DFT results

HSE06@PBE gives orthorhombic SnSiO4 (C2221, orthorhombic) (+2% (001) biaxial strain, out-of-plane dimension fixed) a theoretical Eg^dir of 4.884 eV.
rSCAN gives monoclinic HfS3 (P21/m, monoclinic) a theoretical Eg^dir of 1.351 eV. Measurements on HfS3 (monoclinic ZrSe3-type, P21/m) find a smallest direct gap of 2.3 eV (nanostructure, UV-vis-NIR absorption).
DFT-HSE06 gives CaBr2 (P-3m1) a theoretical Eg^dir of 5.729 eV.
HSE06@PBE predicts that monoclinic La2TaAsO8 (Cm, monoclinic) ((001) in-plane biaxial strain of -3%) has a theoretical Eg^dir of 4.774 eV.
DFT-PBEsol predicts that orthorhombic GeHfO3 (Amm2, orthorhombic) has a theoretical Eg^dir of 2.970 eV.
HSE06@PBE predicts that monoclinic CsH2AsO4 (P21/m, monoclinic) (under uniaxial strain of -0.5% in the [100] direction) has a theoretical Eg^dir of 5.814 eV.
MS2 gives tetragonal ScGaAlN3 (I4mm, tetragonal) (-3% (001) biaxial strain, out-of-plane dimension fixed) a theoretical Eg^dir of 1.102 eV.
DFT-r2SCAN predicts that B6O (R-3m) (-1.5% uniaxial strain along [0001]) has a theoretical Eg^dir of 2.135 eV.
HSEsol predicts that hexagonal GeSiO4 (P63, hexagonal) ((0001) in-plane biaxial strain of -1.5%) has a theoretical Eg^dir of 6.197 eV.
RPBE predicts that tetragonal GeSiS4 (I-4, tetragonal) has a theoretical Eg^dir of 2.487 eV.
rVV10 predicts that WMo3Se4Te4 (Imm2) (+2.25% biaxial strain in the (010) plane) has a theoretical Eg^dir of 0.899 eV.
revPBE+D3(BJ) predicts that β-InSe (P63/mmc) has a theoretical Eg^dir of 0.434 eV. Experimentally, InSe (P63/mmc) has a band gap of 1.34 eV (single crystal, 17 K, optical absorption edge).